r²SCAN gives η-MgZn2 (P63/mmc) a volume per atom of 16 Å^3/atom. When it is measured, the volume is 16.23 Å³/atom (diffraction).

r²SCAN+rVV10 gives CuGaTeSe (I212121) a B_0 of 64 GPa.

r²SCAN predicts that Ti2Ta2NbC5 (R3m) has a G of 215 GPa and a Young's modulus E of 521 GPa.

r²SCAN+rVV10 gives tetragonal YbAgS2 (I41/amd) a net spin moment of 0.2 μB/atom.

r²SCAN+rVV10 predicts that monoclinic Li4Ca2MgSi2N6 (C2/m) has a G of 92 GPa and a Young's modulus E of 217 GPa.

r²SCAN predicts that RaSr7Al12O24Se2 (R3m) has a B_0 of 82 GPa.

r²SCAN predicts that a cubic Hf3TaN(100) slab (Pm-3m) has a surface energy per unit area of 2.0 J m-2.

r²SCAN+rVV10 predicts that a D8m W5Si3(211) slab has an E_vac − E_F of 4.7 eV.